DFT results

formula, space group, system, method, result, lab value
V₃Mo, Cmcm, -, DFT-r2SCAN, a-axis length 6.047 angstrom; b 8.474 angstrom; length of lattice vector c 4.307 angstrom; density ρ 7.486 g cm⁻³; average nearest-neighbor distance 2.560 angstrom; minimum interatomic distance 2.554 angstrom, -
Li₂PbF₆, R3, "Ni substitutional on Li (site 1 of 2), 1 in every 8 substituted", DFT-r2SCAN, a-axis length 5.316 angstrom; length of lattice vector c 13.82 angstrom; mean dopant-site bond length (CN = 6) 1.991 angstrom; lattice volume change on a per-atom basis 1.532 %, -
Sc₂Hf₃N₄, P3̄m1, "W substitutional on Hf (3-fold site), 1 in every 12 substituted", DFT-r2SCAN, a-axis length 3.184 angstrom; length of lattice vector c 12.91 angstrom; mean dopant-site bond length (CN = 3) 2.246 angstrom; lattice volume change on a per-atom basis -1.431 %, -
W₂B, I4/mcm, "Pb substitutional on W, 6.25% Pb substitution", DFT-r2SCAN, a-axis length 5.624 angstrom; length of lattice vector c 4.773 angstrom; mean dopant-site bond length (CN = 15) 2.856 angstrom; lattice volume change on a per-atom basis 2.251 %, -
Ba₂Pd₄InSn₃, C222, "Au substitutional on Pd (site 2 of 3), 1 in every 12 substituted", DFT-PBEsol, a-axis length 6.671 angstrom; b 6.699 angstrom; length of lattice vector c 10.69 angstrom; mean dopant-site bond length (CN = 4) 2.747 angstrom; lattice volume change on a per-atom basis 0.543 %, -
Y8CGe3Te4, R-3m, "Sb substituting for Ge, 1 in 6", DFT-r2SCAN, a-axis length 8.363 angstrom; length of lattice vector c 21.18 angstrom; mean dopant-site bond length (CN = 6) 2.982 angstrom; lattice volume change on a per-atom basis 0.917 %, -
Mn4PAs3, Pm, -, DFT-PBEsol, a-axis length 5.336 angstrom; b 3.295 angstrom; length of lattice vector c 5.925 angstrom; density ρ 7.578 g cm⁻³; average nearest-neighbor distance 2.306 angstrom; mean nearest-neighbour (NN) distance of arsenic for a coordination number of 6 2.412 angstrom, -
orthorhombic EuI₂, Pbca, -, DFT-PBEsol, a-axis length 7.702 angstrom; b 14.76 angstrom; length of lattice vector c 8.077 angstrom; density ρ 5.870 g cm⁻³; average nearest-neighbor distance 3.231 angstrom; minimum interatomic distance 3.209 angstrom, "a = 7.83 Å (X-ray diffraction, on the paper's own axes), density 5.503 g/cm³ (orthorhombic)"